MgCdZnS3 (R3m) was studied in PET-OMAD-S (machine-learned potential), where its enthalpy of formation equals -0.9 eV per atom.

Within optB88-vdW, cubic GaAg3 (Pm-3m, no. 221) is found to have a near-Fermi-level density of states (DOS, window half-width ≈ 0.2 eV) of 0.337 states/eV per atom and an average Fermi velocity of 10.59 10⁵ m/s.

In the lab, Sb2SeTe2 (R-3m) at ambient pressure shows a band gap of 0.34 eV (296 K, optical transmission). tetradymite-type Sb2SeTe2 (at a pressure of 1 GPa) was studied in rVV10, where its calculated E_gap equals 0.0 eV.

Within optB88-vdW, monoclinic Ga2Al2GeAs2Se (C2, no. 5) is found to have a volume per atom of 24 A^3/atom.

rhombohedral TiMoCN (R3m, no. 160) (at a pressure of 7.5 GPa) was studied in OFR2, where its calculated E_gap equals 0.0 eV.

In experiments on unstrained CoPt (P4/mmm), the volume is 13.34 Å³/atom (diffraction). Within GGA-PBEsol, L10 CoPt (P4/mmm) (+2% uniaxial strain along [001]) is found to have a volume per atom of 13 A^3/atom.

Within HSE, tetragonal Au5Y (P4/mmm, no. 123) (remark: without LO-TO splitting) is found to have a highest-frequency Γ mode without LO–TO splitting of 168 cm⁻¹.

rhombohedral GaAu2Ba (R-3m, no. 166) was studied in r²SCAN (remark: doubtful), where its Drude plasma energy ħω_p along the c axis equals 2.122 eV and its ρ0 × λ (∥ c) equals 68.66 10⁻¹⁶ Ω m².

Within PET-MAD-S 1.6 (machine-learned potential), Ga3AlSb4 (Pmm2) is found to have an average lattice thermal conductivity at room temperature of 38.52 W m⁻¹ K⁻¹ and a directionally averaged lattice thermal conductivity at room temperature without isotope scattering of 39.22 W m⁻¹ K⁻¹.

Within MACE-MPA-0 (machine-learned potential), orthorhombic NiPtRu2 (Cmmm, no. 65) (biaxially strained by +0.8% in the (100) plane) is found to have a total energy per atom referenced to zero strain of 2.584 meV per atom and a mean biaxial stress (tension positive) of 3.722 GPa.

rhombohedral SnBaNa2Br6 (R3, no. 146) was studied in MACE-MPA-0 (machine-learned potential), where its volume per atom equals 36 A^3/atom.

Measurements on BaO2 (I4/mmm) find a volume of 16.33 Å³/atom (diffraction). tetragonal BaO2 (I4/mmm) was studied in DFT-LDA, where its volume per atom equals 16 A^3/atom.

Within HSE, CSi7 (Pm) is found to have a near-Fermi-level density of states (DOS, window half-width ≈ 0.2 eV) of 0.030 states/eV per atom.

Within r²SCAN, monoclinic CrVNb4C2N4 (Cm, no. 8) (biaxially strained by +3% in the (100) plane) is found to have a near-Fermi-level density of states (DOS, window half-width ≈ 0.4 eV) of 0.385 states/eV per atom, a total energy per atom referenced to zero strain of 37.66 meV per atom and a mean biaxial stress (tension positive) of 19.02 GPa.

Within HSE, rhombohedral InVO2 (R-3m, no. 166) is found to have a calculated E_gap of 0.0 eV.

cubic Cu4AgTa (F-43m, no. 216) was studied in vdW-DF, where its near-Fermi-level density of states (DOS, window half-width ≈ 0.2 eV) equals 0.376 states/eV per atom, its G_Hill equals 68.75 GPa, its modulus of elasticity (Hill average) equals 177.2 GPa, its elastic modulus C11 equals 215.9 GPa, its elastic modulus C12 equals 102.0 GPa and its elastic modulus C44 equals 77.94 GPa.

tetragonal ScCu2CrN (P4/mmm, no. 123) was studied in HSE (remark: doubtful: a reported test of magnetic order or of stability may not show what is said of it), where its largest local spin magnetic moment μ_spin equals 2.959 μ_B.

rhombohedral La2Ge2Se (R-3m, no. 166) ([0001]–[11-20] shear strain: +0.75%) was studied in r²SCAN, where its near-Fermi-level density of states (DOS, window half-width ≈ 0.2 eV) equals 0.350 states/eV per atom, its total energy per atom referenced to zero strain equals 0.202 meV per atom and its shear stress component equals 0.332 GPa.

orthorhombic Pd5AgTa4 (Cmmm, no. 65) was studied in DFT-LDA (remark: doubtful: it includes the strain energy of another functional's geometry), where its enthalpy of formation equals -0.2 eV per atom.

HfZrMoRh (P4mm) was studied in MACE-MPA-0 (machine-learned potential) (remark: without LO-TO splitting), where its highest-frequency Γ mode without LO–TO splitting equals 193 cm⁻¹.

Within HSE, monoclinic Y6As2PSb3 (C2/m, no. 12) is found to have a calculated E_gap of 0.0 eV.

Within GGA-PBEsol, tetragonal ordered In0.5Ga0.5 (P4/mmm, no. 123) (remark: without LO-TO splitting) is found to have a highest-frequency Γ mode without LO–TO splitting of 133 cm⁻¹.

AlBN2 (R3m) was studied in TASK, where its calculated E_gap equals 4.1 eV.

Within HISS, Pt2IrCu3 (P4/mmm) is found to have a near-Fermi-level density of states (DOS, window half-width ≈ 0.2 eV) of 0.679 states/eV per atom.